First-principles data

1. CuNa₂KO₂ (#107), at 4 GPa: HSE06 hybrid DFT theoretical Eg^dir 3.865 eV
2. zinc-blende aluminum arsenide, at 1.5 GPa: WC theoretical Eg^dir 2.007 eV; vs experiment: AlAs (F-43m) at ambient pressure: smallest direct gap 3.02 eV
3. AlInP₂ (#115), -1.2% uniaxial strain parallel to [100]: DFT (PBE) theoretical Eg^dir 1.519 eV; vs experiment: Al0.5In0.5P (alloy, F-43m): smallest direct gap 2.69 eV (film, 5 K)
4. 3C-SiC (F-43m), -2.4% uniaxial strain along [110], other dimensions held: DFT (PBEsol) theoretical Eg^dir 4.208 eV; vs experiment: unstrained SiC (3C, F-43m): smallest direct gap 6.0 eV (298 K)